Computed values

CaPtZn in Imma
functional: r2SCAN+rVV10
density: 9.11 g cm⁻³
cohesive energy per atom: 4.12 eV per atom
density of states at the Fermi energy: 0.427 per eV per atom

SrGe<sub>4</sub>O<sub>9</sub> in #150, C interstitial
functional: r2SCAN meta-GGA
remark: with the framework broken
E<sub>bind</sub> (single C interstitial): -3.59 eV

Pt<sub>2</sub>MnSc(110) surface in #47
functional: r2SCAN meta-GGA
E<sub>vac</sub> − E<sub>F</sub>: 4.20 eV

Ga<sub>2</sub>Co<sub>3</sub>Fe(110) surface in #123
functional: r2SCAN meta-GGA
γ<sub>surf</sub>: 1.87 J/m2

ordered Cd<sub>0.5</sub>Zn<sub>0.5</sub>GeP<sub>2</sub> in #82, substitutional Sb impurity at the Ge site
functional: r2SCAN, against HSE06's band edges
donor CTL below the CB minimum: 0.52 eV
acceptor level position above E<sub>v</sub>: 1.64 eV
deepest defect level measured from the nearest band edge: 0.52 eV

Hf<sub>23</sub>GaN<sub>12</sub> in #25
functional: r2SCAN meta-GGA
formation energy: -1.26 eV per atom

GaZnZr<sub>6</sub> in #200
functional: r2SCAN meta-GGA
shear modulus: 60 GPa
E-modulus: 151 GPa

Ca5Bi3O in I4/mcm, (112) surface
functional: r2SCAN meta-GGA
γ<sub>surf</sub>: 0.62 J/m2

Hf<sub>8</sub>PdMg<sub>15</sub>O<sub>32</sub> in #1
functional: r2SCAN meta-GGA
density: 5.60 g cm⁻³
formation energy with respect to competing phases: 116 meV per atom
cohesive energy per atom: 6.19 eV per atom

CdYCsSe<sub>3</sub> in #63
functional: HSE06 hybrid DFT
calculated direct band gap: 3.14 eV
lab value: optical gap 2.54 eV (for light along the 11.1 Å axis, at an unstated temperature, by optical absorption, on a single crystal)

diniobium carbide(01-13) surface in #164
functional: r2SCAN+rVV10
γ<sub>surf</sub>: 3.09 J/m2

PtBa<sub>8</sub>O<sub>2</sub> in #12
functional: r2SCAN meta-GGA
shear modulus: 5 GPa
E-modulus: 13 GPa

MgLa<sub>2</sub>BaO<sub>5</sub> in #140
functional: r2SCAN+rVV10
volume per atom: 15.3 Å3/atom

GaCo<sub>3</sub>Nb<sub>2</sub> in #194
functional: r2SCAN meta-GGA
shear modulus: 82 GPa
E-modulus: 214 GPa

Gd2AgIn3 in Pmm2
functional: r2SCAN meta-GGA
bulk modulus: 67 GPa

Bi<sub>16</sub>Al<sub>31</sub>MoSb<sub>16</sub>(11-1) surface in #5
functional: r2SCAN+rVV10
γ<sub>surf</sub>: 0.66 J/m2

Cu<sub>3</sub>YTe<sub>3</sub> in #148
functional: r2SCAN+rVV10
density: 6.70 g cm⁻³
formation energy with respect to competing phases: 45 meV per atom
cohesive energy per atom: 4.05 eV per atom
lab value: Cu3YTe3 (trigonal, P-3): density 6.4 g/cm³ (pycnometric)

Hf<sub>5</sub>N<sub>2</sub> in #15
functional: DFT-LDA
magnetic moment per atom: 0.00 μB/atom

Ti4Cr2Ge5 in Ibam
functional: DFT (PBEsol)
formation energy: -0.56 eV per atom

PbTh(116) surface in #141
functional: r2SCAN meta-GGA
E<sub>vac</sub> − E<sub>F</sub>: 3.39 eV

Cu<sub>15</sub>Mg<sub>8</sub>Ge<sub>8</sub>MoTe<sub>32</sub> in #82
functional: r2SCAN+rVV10
shear modulus: 19 GPa
E-modulus: 51 GPa

CoHf<sub>2</sub>Ge<sub>2</sub>(11-2) surface in #12, no spin
functional: r2SCAN meta-GGA
γ<sub>surf</sub>: 1.81 J/m2

CdCu<sub>2</sub>SiSeS<sub>3</sub>(010) surface in #8
functional: the study of adsorption in HSE06+D4 (starting from r2SCAN's structures)
remark: at this coverage
H* adsorption energy ΔE<sub>ads</sub> (hybrid DFT, HSE06+D4): 0.66 eV

spinel magnesium scandium selenide in #227
functional: r2SCAN meta-GGA
magnetic moment per atom: 0.00 μB/atom

Pb8Zr7WO24 in Pm-3m
functional: r2SCANh
maximum atomic magnetic moment μ<sub>max</sub>: 0.83 μB
volume magnetization μ<sub>0M</sub>: 0.04 T

ordered MgIn<sub>0.125</sub>Al<sub>1.875</sub>GeN<sub>4</sub> in #82
functional: r2SCANh
calculated band gap in the presence of spin-orbit coupling: 4.45 eV
density: 4.07 g cm⁻³
formation energy with respect to competing phases: 43 meV per atom

Y31NbAg32 in Im-3m
functional: r2SCAN meta-GGA
calculated energy gap: 0.00 eV

vanadium diselenide in #194
functional: r2SCAN+rVV10
formation energy: -0.85 eV per atom

SmCsSiS<sub>4</sub> in #19
functional: r2SCAN meta-GGA
formation energy: -1.69 eV per atom

Ac3Cu in Cmcm, (023) surface
functional: r2SCAN meta-GGA
remark: perhaps lowered by a distortion
γ<sub>surf</sub>: 0.67 J/m2

Bi<sub>2</sub>AgPt(01-11) surface in #164
functional: r2SCAN+rVV10
E<sub>vac</sub> − E<sub>F</sub>: 4.30 eV

DyMg5Sb4 in P-3m1, (0001) surface
functional: the study of adsorption in BEEF-vdW (on RPBE's structures)
BEEF-vdW ensemble standard deviation of the OH adsorption energy: 0.52 eV
BEEF-vdW ensemble spread of the Cl* binding energy: 0.42 eV
BEEF-vdW ensemble uncertainty in the adsorption energy difference between Cl and OH: 0.12 eV